Computed values

formula; symmetry; method; remark; electronic thermal conductivity by Wiedemann Franz at 300 K [W/(m K)]; bulk over shear modulus; longitudinal sound speed [km/s]; transverse sound speed [km/s]; mean sound speed [km/s]; Debye temperature [K]; minimum lattice thermal conductivity [W/(m K)]; expt.
Mo₅B₂P; I4/mcm, tetragonal; r²SCAN; metallic, and in good metals electrons carry most of the heat; 15; 2.22; 7.21; 3.83; 4.28; 551; 1.5; Debye temperature 501 K (tetragonal Cr5B3 type, ceramic, calorimetric, heat capacity)